Benchmark for hcp Pb (P63/mmc)

Lattice constant a. Experiment gives 3.48 Å (diffraction). Calculations give 3.483 Å with DFT-r2SCAN, 3.537 Å with DFT-PBE and 3.44 Å with DFT-PBEsol.